Task: estimate the r2SCAN result for a pair of Bi_Gd and Gd_Bi antisite defects in GdBi2O4Cl (space group P4/mmm, tetragonal) (charge: 0).
Answer: energy cost of swapping two nearby atoms 1.17 eV

Q: What does r2SCAN with HSE06 band edges give for Ca on the Sr site in SrCaZnP2 (space group Cmc21, orthorhombic) (defect formation energy minimized over growth conditions)?
A: The E_form at the VBM (q = 0) is 0.08 eV.

Task: estimate the DD-RSH-CAM result for Au on C's site in C (space group Fd-3m).
Answer: (-1/-2) double acceptor level above the valence band 4.82 eV and (-1/-2) double acceptor level below the conduction band 0.75 eV

Task: estimate the r2SCAN result for As interstitial migration in WS2 (tungsten disulfide) (space group P63/mmc, hexagonal) (bulk 2H, +1 charge state, unpaired electrons: 2) (remark: r2SCAN's barrier changed by -0.22 eV from the smaller supercell to the larger, so it may not be converged in the cell's size).
Answer: energy barrier for migration within the (0 0 1) plane 0.23 eV

Task: estimate the HSE06 result for the (100) surface of kyanite (Al2SiO5) (space group P-1) (ending in O (out of AlO) over Al (out of AlO) and O, from the bulk band edges).
Answer: electron affinity χ 1.58 eV

Task: estimate the HSE06 result for a Zr-on-Y substitution in Y4N2S3 (space group Pnnm, orthorhombic) (Wyckoff site 4g, x = 0.21, y = 0.44, z = 0) (remark: further charges may be stable).
Answer: (+1/0) donor level above the valence band 1.80 eV and (+1/0) donor level below the conduction band 0.32 eV

Task: estimate the r2SCAN+rVV10 result for the (111) surface of Ba3AlO (space group Pm-3m) (ending in O over Ba3Al and, on the other side, ending in Ba3Al over O).
Answer: averaged surface energy E_surf 0.74 J/m^2 and mean direction-averaged surface stress (tensile positive) -0.1 N/m

Task: estimate the r2SCAN with HSE06 band edges result for interstitial H in Al3BC3 (space group P63cm) (in the growth that favours it most) (remark: further charges may be stable).
Answer: defect formation energy at mid-gap 1.69 eV

Task: estimate the r2SCAN with HSE06 band edges result for a Li vacancy in tetragonal lithium metaborate.
Answer: unpaired electron number in the q = +2 state 1, unpaired electron number in the q = +1 state 0.00, unpaired electron number in the q = 0 state 1 and unpaired electron number in the q = -1 state 0.00

Task: estimate the r2SCAN result for a (10-10)-oriented surface of Zr6MnSe2 (space group P-62m, hexagonal) (top layer Zr, then Se, Zr and Zr2Mn).
Answer: surface formation energy 1.09 J/m^2

Q: What does r2SCAN give for a (100)-oriented surface of La2Co2Ga2C (space group C2/m, monoclinic) (top layer Ga (out of CoGa), then Co (out of CoGa) and La)?
A: The mean in-plane tensile surface stress is 1.0 N/m.

Q: What does r2SCAN with HSE06 band edges give for a Te vacancy in BaSrAg2Te2F2 (space group P4mm, tetragonal) (crystallographic site 1a located at 0, 0, 0.81) (remark: further charges may be stable)?
A: The (+2/0) transition level above the valence band is 0.54 eV, the (+2/0) transition level below the conduction band is 1.75 eV, the (0/-1) acceptor level above the valence band is 1.99 eV, the (0/-1) acceptor level below the conduction band is 0.30 eV, the (-1/-2) double acceptor level above the valence band is 2.15 eV and the (-1/-2) double acceptor level below the conduction band is 0.13 eV.

Q: What does r2SCAN give for a (100)-oriented surface of Ti3TaC4 (space group Pm-3m, cubic) (top layer TiTaC2, then Ti2C2)?
A: The work function Φ is 3.87 eV.

Task: estimate the r2SCAN+rVV10 result for a (11-1)-oriented surface of C6H8Ag2N4O6S (space group P-1, triclinic) (top layer H (out of AgCHO), then HO (out of HO2), half a plane of H, CNO, half a plane of H, O (out of HO2), AgH, CH2N2SO, C, AgCO (out of AgCHO) and H).
Answer: surface formation energy 0.35 J/m^2

Task: estimate the r2SCAN result for CaNb2O6 (calcium metaniobate) (space group C2/m, monoclinic).
Answer: volume per atom 13.8 Å³ per atom
As measured, CaNb2O6 (Pbcn) has a volume of 12.41 Å³/atom (diffraction).

Q: What does r2SCAN give for a neutral Mo vacancy in Y2Mo4O15 (space group P21/c, monoclinic) (Wyckoff position 4e at (0.12, 0.1, 0.16), Mo-rich limit)?
A: The defect formation energy (no ionic relaxation) is 17.55 eV and the ΔM_net is 2 Bohr magnetons.